{"formula": "orthorhombic Ti4CN3", "sg": "Pmmm, #47", "case": "in the unit cell of Hf4CN3", "xc": "LAK", "density of electronic states g(E) within roughly 0.2 eV on either side of the Fermi level [states/eV per atom]": 0.511}
{"formula": "L12 Pd3Sn", "case": "-1.5% (111) biaxial strain", "xc": "PET-OMAD-S (machine-learned potential)", "cell volume per atom [A^3/atom]": 15.4, "measured": "unstrained Pd3Sn (Pm-3m): volume = 15.61 Å³/atom (diffraction)"}
{"formula": "InVO4", "sg": "Cmcm", "case": "+1.6% uniaxial strain along [100]", "xc": "PET-OMat-S+D3(BJ) (machine-learned potential)", "E(ε) − E(0) [meV atom⁻¹]": 1.567, "σ (uniaxial, tension positive) [GPa]": 2.158}
{"formula": "tetragonal Au3BiSe4", "sg": "I-42m, #121", "xc": "HSE06", "cell volume per atom [A^3/atom]": 27.6}
{"formula": "cubic potassium hexafluorotantalate", "sg": "Fm-3m, #225", "xc": "LDA", "ΔHf [eV/atom]": -3.40}
{"formula": "rhombohedral AcGaF6", "sg": "R-3m, #166", "xc": "PBEsol", "lowest zone-centre optic mode frequency (negative when imaginary) [cm-1]": -50.94, "mean high-frequency relative permittivity": 2.684, "long-wavelength refractive index n∞ averaged over polarisation directions": 1.638, "refractive index difference ne − no": 0.030}
{"formula": "tetragonal SrMgAu2", "sg": "P4/mmm, #123", "xc": "r2SCAN", "ρ × λ parallel to the c axis [10⁻¹⁶ Ω m²]": 11.16}
{"formula": "tetragonal ordered Li0.25Na0.75I", "sg": "I-42m, #121", "xc": "PBEsol", "bulk modulus B [GPa]": 12}